| Crystal | Symmetry | System | Method | Remark | Average volume per atom [Å^3/atom] | experimental value |
|---|---|---|---|---|---|---|
| trigonal Al₃As₃Si₃Se₂S | P31m, no. 157 | - | r2SCAN+D3(BJ) | - | 23.4 | - |
| hexagonal Sc₂PBi | P6₃/mmc, no. 194 | biaxially strained by +1.5% in the (112̄0) plane | OFR2 | - | 22.3 | - |
| BaNiRhP2 | I-4m2 | - | PBEsol | - | 18.5 | - |
| monoclinic silicon arsenide | C2/m, no. 12 | at 1.5 GPa | r2SCAN+D3(BJ)+SOC | - | 21.5 | - |
| AlLaZnIn2 | I-4m2 | - | OFR2 | - | 23.1 | - |
| YbPdAg4 | F-43m | - | HSE06 | - | 19.8 | - |
| tetragonal Ba₃BeN₂O | P4/mmm, no. 123 | - | HSE06 | - | 20.5 | - |
| tetragonal CuGa₂Te₄ | P4̄2m, no. 111 | - | PBEsol | - | 28.4 | - |
| tetragonal BaAgSn | P4/nmm, no. 129 | - | WC | - | 30.5 | - |
| monoclinic Y₄Se₃STe₂ | C2, no. 5 | - | r2SCAN+SOC | - | 31.7 | - |
| rhombohedral Ga₅N₂As₃ | R3m, no. 160 | at 6 GPa | PBE0+SOC | - | 17.0 | - |
| orthorhombic ScInZnSe₃ | Cmcm, no. 63 | - | r2SCAN | - | 24.9 | - |
| monoclinic Pt₂Cu₂AsPS₄ | Cm, no. 8 | at 8 GPa | HISS+SOC | - | 15.9 | - |
| orthorhombic LaInZnSn | Pmmm, no. 47 | - | LDA | - | 23.8 | - |
| tetragonal LiClF₄ | I4̄, no. 82 | - | PBEsol | - | 15.3 | - |
| ZrVW2 | P4/mmm | - | HSE06 | - | 16.5 | - |
| tetragonal K₄OBrI | I4mm, no. 107 | - | HSE06 | - | 33.7 | - |
| CsGaAsH | P3m1 | - | LAK | - | 25.8 | - |
| rhombohedral La₂ZnAl₃ | R3̄m, no. 166 | - | LDA | - | 20.8 | - |
| CsVOCl4 | C2 | - | WC | - | 28.2 | - |
| TiSi2-type RuAl₂ | - | ε_[010] = -1.5%, uniaxial | mBEEF | - | 13.5 | - |
| rhombohedral GaRhF₆ | R3̄, no. 148 | - | r2SCAN0 | - | 11.5 | - |
| orthorhombic barium stannate | Pnma, no. 62 | - | HSE06 | doubtful: it relaxed to a cell whose proportions differ from the given one's by over 8% | 19.6 | BaSnO3 (Pm-3m): volume 13.87 Å³/atom (diffraction) |
| tetragonal NbFeNiSi₂ | I4̄m2, no. 119 | - | HSE06 | - | 12.6 | - |
| orthorhombic ZrSnO₄ | Cmmm, no. 65 | - | PBEsol | - | 12.5 | - |
| tetragonal SrCaO₂ | P4̄m2, no. 115 | - | MACE-MPA-0 (machine-learned potential) | - | 20.5 | - |
| rhombohedral Ca₂Rh₃Ni | R3̄m, no. 166 | ε_[11̄00] = +2%, uniaxial | r2SCAN | - | 17.0 | - |
| zinc silicate-III | - | biaxially strained by +1% in the (010) plane | rigid-ion Morse (force field) | - | 12.3 | unstrained Zn2SiO4 (R-3): volume 12.52 Å³/atom (diffraction) |
| tetragonal Sc₃HgGa₂ | P4/mmm, no. 123 | - | HSEsol | - | 19.1 | - |
| Ca3W2N6 | I4/mmm | - | PET-OMat-S (machine-learned potential) | - | 13.8 | - |
| tetragonal La₂LuSnN | P4/mmm, no. 123 | - | AM05 | - | 24.0 | - |
| tetragonal Ti₂InAl | I4̄m2, no. 119 | - | mBEEF | - | 17.6 | - |